DFT results

According to MACE-MPA-0 (machine-learned potential), Ga1 O6 Sc3 [R3, No. 146] has a cell volume per atom of 11.5 Å^3/atom. At the PBE level, GdH3O3 [P63/m] shows a cell volume per atom of 9.2 Å^3/atom. Experimentally, GdH3O3 (P63/m) has a volume of 9.00 Å³/atom (diffraction). According to PBE, C3 Ge1 Sn4 [R3m, No. 160] has a cell volume per atom of 19.3 Å^3/atom. At the PET-OMAD-S (machine-learned potential) level, tungsten monocarbide [Cmcm, No. 63] shows a cell volume per atom of 11.2 Å^3/atom. As measured, WC (P-6m2) has a volume of 10.38 Å³/atom (300 K, diffraction). At the PBE+D3(BJ) level, titanium disulphide [P-3m1, No. 164] shows a cell volume per atom of 17.9 Å^3/atom. As measured, TiS2 (P-3m1) has a volume of 18.96 Å³/atom (diffraction). According to MACE-MPA-0 (machine-learned potential), Al1 B1 Sb2 [R3m, No. 160] has a cell volume per atom of 23.9 Å^3/atom. At the PET-OMAD-S (machine-learned potential) level, Ta2TiC3 [Immm] shows a cell volume per atom of 10.6 Å^3/atom. At the PET-OMAD-S (machine-learned potential) level, Ag1 Li1 S1 [P4_2/mmc, No. 131] shows a cell volume per atom of 17.3 Å^3/atom. At the PBEsol level, Br2 Cl1 Cs1 Sc1 [P4/mmm, No. 123] shows a cell volume per atom of 29.2 Å^3/atom. At the rev-vdW-DF2 level, Se [Pm-3m] shows a cell volume per atom of 22.9 Å^3/atom. In experiments on Se (P21/c), the volume is 29.25 Å³/atom (150 K, diffraction). According to PBE, double perovskite Ba2MgWO6 [Fm-3m] has a cell volume per atom of 13.7 Å^3/atom. Experimentally, Ba2MgWO6 (Fm-3m) has a volume of 13.32 Å³/atom (diffraction). At the PBE+D3(BJ) level, tantalum(IV) selenide [P6_3/mmc, No. 194] shows a cell volume per atom of 21.5 Å^3/atom. When it is measured, the volume is 21.58 Å³/atom (diffraction). According to PBEsol, K2RhF6 [P-3m1] has a cell volume per atom of 14.6 Å^3/atom. At the PBE level, Ga1 In1 O3 [R3c, No. 161] shows a cell volume per atom of 11.6 Å^3/atom. Measurements on Ga1 In1 O3 (P63/mmc) find a volume of 11.42 Å³/atom (diffraction). At the PBE level, Al1 Ga1 In2 N4 [Cm, No. 8] shows a cell volume per atom of 13.5 Å^3/atom. According to PBEsol, omega-zirconium has a cell volume per atom of 22.1 Å^3/atom. In the lab, Zr (Im-3m) shows a volume of 23.72 Å³/atom (diffraction). At the PET-MAD-S 1.6 (machine-learned potential) level, Rb2PdCl4 [P4/mmm] shows a cell volume per atom of 32.4 Å^3/atom. According to PBE, wurtzite cadmium monosulfide [P6_3mc, No. 186] has a cell volume per atom of 26.0 Å^3/atom. Experimentally, CdS (P63mc) has a volume of 25.12 Å³/atom (diffraction). According to r2SCAN, Cu2 Pt1 [P2_1/m, No. 11] has a cell volume per atom of 13.0 Å^3/atom. According to LDA, thiospinel nickel cobalt sulphide has a cell volume per atom of 13.6 Å^3/atom. According to LDA, Ni2SiO4 [Fd-3m] has a cell volume per atom of 8.9 Å^3/atom. Experimentally, Ni2SiO4 (Fd-3m) has a volume of 9.30 Å³/atom (296 K, diffraction). At the PET-MAD-S 1.6+D3(BJ) (machine-learned potential) level, Ge2 N4 Si1 [P2_1/m, No. 11] shows a cell volume per atom of 11.5 Å^3/atom. According to PET-OMat-S (machine-learned potential), KFe2As2 [I4/mmm] has a cell volume per atom of 20.0 Å^3/atom. According to PET-OMat-S (machine-learned potential), manganese ditelluride [Pa-3, No. 205] has a cell volume per atom of 21.4 Å^3/atom. At the PET-OMat-S+D3(BJ) (machine-learned potential) level, HfSnS2Se2 [P2/m] shows a cell volume per atom of 23.7 Å^3/atom. According to PBEsol, ordered InTe0.5S0.5 [Pmn2_1, No. 31] has a cell volume per atom of 27.1 Å^3/atom. According to r2SCAN, Al2 Ga1 In5 Te8 [C2, No. 5] has a cell volume per atom of 32.2 Å^3/atom. At the PET-OMat-S (machine-learned potential) level, Hf4TiCrN6 [Cmmm] shows a cell volume per atom of 11.0 Å^3/atom. According to rigid-ion Morse (force field), Ge2 O6 Sn1 [C2, No. 5] has a cell volume per atom of 18.2 Å^3/atom. According to rigid-ion Morse (force field), ordered Ti0.5Zr0.5O2 [I4_1/a, No. 88] has a cell volume per atom of 11.0 Å^3/atom. At the PET-OMat-S (machine-learned potential) level, Mo1 O8 Sn2 V1 [Imm2, No. 44] shows a cell volume per atom of 11.9 Å^3/atom. According to MACE-MPA-0 (machine-learned potential), Mn1 W1 [Cmm2, No. 35] has a cell volume per atom of 13.9 Å^3/atom.